hybrid DFT (HSE06) predicts that TaRbTeO6 [P2/c, #13] has a theoretical energy gap of 4.06 eV. r²SCAN, with faces that a learned potential relaxed and DFT didn't predicts that Mn5Ge4O18 [C2/m, #12] has an E_f (5 nm NP, from slabs relaxed by MLIP, not DFT) of -1.785 eV per atom. DD-r²SCANH gives SF8 [R-3, #148] a theoretical energy gap of 13.25 eV. DFT (r2SCAN) gives Sc2ThBaGe2N [P4/nmm, #129] a mean atomic volume of 23.0 Å^3/atom. DFT (r2SCAN) gives the indium chromium telluride In2CrTe4 [C2, #5] a ρ_calc of 5.42 g/cm³, a formation energy with respect to competing phases of 100 meV/atom and a cohesive energy of 2.85 eV per atom. DFT (r2SCAN) predicts that the (01-12) face of barium copper zinc silicide Ba4CuZn3Si19 [R3c, #161] has an E_surf of 0.92 J/m^2. DFT (r2SCAN) gives YInC2N4 [Pbcn, #60] a ΔEf of -0.57 eV per atom. DFT (r2SCAN) predicts that the tungsten nitride W31N48 [C2, #5] has a ρ_calc of 12.20 g/cm³, a formation energy with respect to competing phases of 101 meV/atom, a cohesive energy of 6.49 eV per atom and a density of states at the Fermi energy of 0.17 per eV per atom. DFT (r2SCAN) predicts that Al5Tm3O12 garnet has a shear elastic modulus of 118 GPa and a Young's modulus of 295 GPa. DFT (r2SCAN) gives MgNiGa2B4O12 (2 1 2) [P-1, #2] (on: cation) a H2O adsorption energy at a metal or metalloid cation site of -1.78 eV, a NH3 adsorption energy at a metal or metalloid cation site of -2.40 eV and a ΔΔE_ads(H2O − NH3) at a metal/metalloid ion site of 0.62 eV. DFT (r2SCAN) predicts that Mg13Al16 intermetallic [I-43m, #217] has a ΔEf of 0.03 eV per atom. hybrid DFT (HSE06) predicts that CuCsTeS3 [P213, #198] has a theoretical minimum direct band gap of 2.74 eV and a theoretical band gap including spin-orbit coupling of 2.58 eV. Measurements on CuCsTeS3 (cubic) find a band gap of 2.15 eV. r²SCAN+U predicts that the nickel rhodium oxide Ni5Rh2O8 [Immm, #71] has a mean atomic volume of 9.9 Å^3/atom. DFT (r2SCAN) gives FeCo2Ni2 intermetallic [P-4m2, #115] a highest magnetic moment on any atom of 3.12 μB, a magnetic polarization J of 1.72 T, an unsigned degree of spin polarisation at EF of 49 % and an energy by which FM order is favored over the best competing order of 25 meV per magnetic atom. hybrid DFT (HSE06) gives orthorhombic TiSm2O5 (remark: 4f levels left out) a theoretical energy gap of 5.19 eV. Experimentally, TiSm2O5 (Pnma) has an optical gap of 4.7 eV (film, 298 K, oxidised Sm/TiO2 bilayer on quartz, Tauc plot). DFT (r2SCAN) predicts that tetragonal BaO2 has a static dielectric constant κ of 14.0. In experiments on it, the static permittivity is 10.7 (298 K, at 2 MHz). DFT (r2SCAN) predicts that K2Si2O5 [P21/c, #14] has a mean atomic volume of 16.1 Å^3/atom. When K2Si2O5 (Cc) is measured, the volume is 15.15 Å³/atom (150 K, diffraction). hybrid DFT (HSE06) gives the lanthanum yttrium oxide La5Y3O12 [I212121, #24] a magnetization M of 0.00 μB/atom. DFT (r2SCAN) gives the (1 1 2) face of nickel chromium oxide NiCrO4 [Cmcm, #63] (on: cation) a H2O adsorption energy at a metal or metalloid cation site of -1.27 eV, a NH3 adsorption energy at a metal or metalloid cation site of -1.61 eV and a ΔΔE_ads(H2O − NH3) at a metal/metalloid ion site of 0.34 eV. HSE06 with spin-orbit coupling where it matters, at 300 K predicts that the zinc aluminum telluride Zn2Al2Te5 [C2, #5] (carriers: holes) has a hole density-of-states effective mass (HSE06) of 0.48 mₑ. DFT (r2SCAN) gives the titanium oxide TiO2 [C2/m, #12] a shear elastic modulus of 64 GPa and a Young's modulus of 173 GPa. In experiments on TiO2 (phase not stated), the Young's modulus is 283 GPa (298 K, isotropic average from single-crystal elastic constants). In experiments on TiO2 (rutile, P42/mnm), the shear modulus is 109.48 GPa (single crystal, 298 K, Hill average from single-crystal constants, Brillouin scattering). DFT (r2SCAN) gives Ta2CoIr3 [I41md] a ΔEf of -0.58 eV per atom. DFT (r2SCAN) predicts that EuCa3Cl4F4 [P4mm, #99] (remark: the magnetic order is undecided) has a magnetization M of 0.58 μB/atom. DFT (r2SCAN) gives Ti8CdB14Sb [P-3m1] a magnetization M of 0.00 μB/atom. HSE06+D3 predicts that BeCsSbSiTe2 [P2221, #17] has a mean atomic volume of 28.8 Å^3/atom. DFT (r2SCAN) predicts that the lead osmium oxide Pb4Os4O13 [F-43m, #216] has a ΔEf of -1.23 eV per atom. HSE06+D3 predicts that a neutral selenium vacancy defect in tungsten molybdenum selenide WMoSe4 [Pm, #6] has a net magnetic moment of the vacancy supercell relative to the pristine supercell of 0.00 μB. revTPSS gives TiTaC2 [I41/amd] a ρ_calc of 9.95 g/cm³ and a density of states at the Fermi energy of 0.28 per eV per atom. DFT (r2SCAN) gives NiCo3Mo3TiSi4 [Pm, #6] a ρ_calc of 7.82 g/cm³, a formation energy with respect to competing phases of 15 meV/atom, a cohesive energy of 5.44 eV per atom and a density of states at the Fermi energy of 0.60 per eV per atom. hybrid DFT (HSE06) predicts that GaBP2 [I-42d, #122] has a theoretical energy gap of 1.65 eV. DFT (r2SCAN) gives the (0 3 1) face of lanthanum palladium silicide La2Pd6Si [Immm, #71] a WF of 4.07 eV. DFT (r2SCAN) predicts that GaSiAsSe [R3m, #160] has a compression modulus of 25 GPa.